Benchmark for Li4Sr3Sb4 (Immm)

Volume: expt.: 26.35 Å³/atom (diffraction) | calculated: PBE 26.29 Å³/atom; r²SCAN 26.2 Å³/atom; r2SCAN+rVV10 25.8 Å³/atom
Density: expt.: 4.52 g/cm³ (single crystal, measured density) | calculated: PBE 4.47 g/cm³; r²SCAN 4.48 g/cm³; r2SCAN+rVV10 4.55 g/cm³